When zinc-blende CdTe is calculated with PET-OMat-S (machine-learned potential), the average volume per atom is 36.4 A^3/atom. Measurements on it find a volume of 34.01 Å³/atom (diffraction).

When orthorhombic perovskite CaZrO3 is calculated with SevenNet-l3i5 (machine-learned potential), the average volume per atom is 13.3 A^3/atom. When it is measured, the volume is 12.87 Å³/atom (diffraction).

We ran GGA-PBE on the (111) surface of cuprite Cu2O (5.0 Å thick film) and found that its ionisation energy is 5.24 eV. When it is measured, the ionisation energy is 5.78 eV ((111) face, 90 K, 6 eV laser photoemission).

When the (11-20) surface of Ga2CO (space group P3m1) (5.0 Å film) is calculated with r²SCAN (remark: doubtful: it includes the strain energy of another functional's geometry), the surface energy γ is 1.35 J m⁻².

We ran MACE-MPA-0 (machine-learned potential) on Ru2PtAg (space group P3m1) and found that its formation energy is 0.09 eV per atom.

When the (001) surface of α-PbO2-type SnO2 (5.3 Å thick film) is calculated with GGA-PBE, the EA is 6.26 eV. Experimentally, SnO2 (P42/mnm) has an electron affinity of 4.8 eV.

When the (100) surface of CuSbS2 (space group Pnma) (9.0 Å thick film) is calculated with PBE+D3(BJ), the ionisation energy is 5.05 eV. Experimentally, CuSbS2 (Pnma) has an ionisation energy of 4.98 eV (XPS).

We ran GGA-PBEsol on SiGeO4 (space group C2221) and found that its static dielectric constant κ is 4.8.

When the (001) surface of rock-salt AlAs (7.9 Å thick film) is calculated with MS2 (remark: doubtful: it includes the strain energy of another functional's geometry), the surface energy γ is 0.61 J m⁻².

We ran GGA-PBE on a neutral Ni vacancy in Ru3Ni (space group P-6m2) (under +1% of biaxial strain in the (0001) plane, 36-atom cell) and found that its D(E) averaged from about 0.4 eV below to about 0.4 eV above EF is 1.078 states/eV per atom.

We ran r²SCAN on a neutral H interstitial in YScInN3 (space group Imm2) (30-atom cell) and found that its maximum host-atom displacement Δr_max is 0.279 Å.

When the neutral point defect Nb_V in NbVN2 (space group Pmma) (32-site supercell) is calculated with GGA-PBE, the D(E) averaged from about 0.4 eV below to about 0.4 eV above EF is 0.336 states/eV per atom.

When the point defect Ga_Al (next to 8 Al, 2 Ti and 2 W) in TiWAl6 (space group C2/m) (1/18 substitution) is calculated with GGA-PBEsol, the D(E) averaged from about 0.4 eV below to about 0.4 eV above EF is 0.297 states/eV per atom.

We ran RPBE on the neutral point defect Vac_Nb in ordered LiTa0.5Nb0.5O3 (space group R3) (40-atom supercell, elemental reference states) (remark: doubtful: it includes the strain energy of another functional's geometry) and found that its formation energy E_f is 16.52 eV.

When the neutral point defect F_i in ordered Mg0.25Zn0.75O (space group Pm-3m) (32-atom supercell, elemental reference states) is calculated with SevenNet-0 (machine-learned potential), the formation energy E_f is 0.80 eV.

We ran r²SCAN+rVV10 on a two-dimensional (2D) nanosheet of GeBiSbTe4 (space group R3m) (1 layer thick) (remark: doubtful) and found that its ionisation energy is 4.83 eV.

We ran HSE06@PBE on the (110) surface of thortveitite-type In2Ge2O7 (space group C2/m) (16.0 Å film) and found that its ionisation energy is 8.78 eV.

When CsRbPdCl6 (space group F-43m) is calculated with GGA-PBEsol (remark: doubtful), the static dielectric constant κ is 6.6.

When a neutral Se-on-Te antisite (6-fold site) in Sb4Se3Te3 (space group P-1) (30-atom cell, from the pure elements) is calculated with GGA-PBE (remark: doubtful: it includes the strain energy of another functional's geometry), the formation energy E_f is -0.46 eV.

We ran PW91 on TiSi (space group Cmmm) and found that its D(E) averaged from about 0.2 eV below to about 0.2 eV above EF is 0.569 states/eV per atom and its Fermi velocity averaged over the Fermi surface is 4.669 10⁵ m/s.

We ran SCAN on the point defect As_Ge (next to 1 Ge and 3 Sn) in ordered Ge0.75Sn0.25 (space group P3m1) (1/27 substitution) and found that its D(E) averaged from about 0.4 eV below to about 0.4 eV above EF is 0.142 states/eV per atom.

When Sc4COCl4 (space group P2/m) is calculated with PBE+D3(BJ), the formation energy is -2.11 eV per atom.

We ran rev-vdW-DF2 on Cu substituting for Zn (site 3 of 3) in Zn3In2S6 (space group P3m1) (1 in 9) and found that its energy of substitution is 0.77 eV.

When the neutral point defect C_i in diamond (C) (32-site supercell) is calculated with GGA-PBEsol, the M_tot per cell is 2 μB and the largest atomic spin magnetic moment is 0.279 μB.

When K2NaAlF6 (space group Fm-3m) is calculated with r²SCAN, the a-axis length is 8.068 Å. Experimentally, it has a = 8.122 Å (cubic elpasolite).

When ordered Sn0.5Si0.5Pb (space group P3m1) is calculated with PET-OMAD-S (machine-learned potential), the formation energy is 0.33 eV per atom.

We ran PBE+D3(BJ) on a two-dimensional (2D) nanosheet of Sb2Se3 (space group Pnma) (1 layer thick) (remark: doubtful) and found that its harmonic mean of the directional hole effective masses is 0.569 m_e.

When CuPt-ordered Ga0.5Al0.5As is calculated with GGA-PBE, the a-axis length is 4.068 Å and the cell parameter along the c axis is 19.92 Å.

When the (11-20) surface of ordered In0.5Al0.5Sb (space group R3m) (11.4 Å thick film) is calculated with HSE06@PBE, the calculated energy gap is 1.11 eV.

We ran r²SCAN on the (110) surface of Si2CGe (space group Pmn21) (12.7 Å thick film) and found that its EA is 4.43 eV.

We ran SevenNet-l3i5 (machine-learned potential) on Al2PAs (space group R3m) and found that its formation energy is -0.57 eV per atom.

We ran SevenNet-0 (machine-learned potential) on W3MoS5Te2Se (space group Pm) (remark: doubtful: it includes the strain energy of another functional's geometry) and found that its formation energy is -0.67 eV per atom.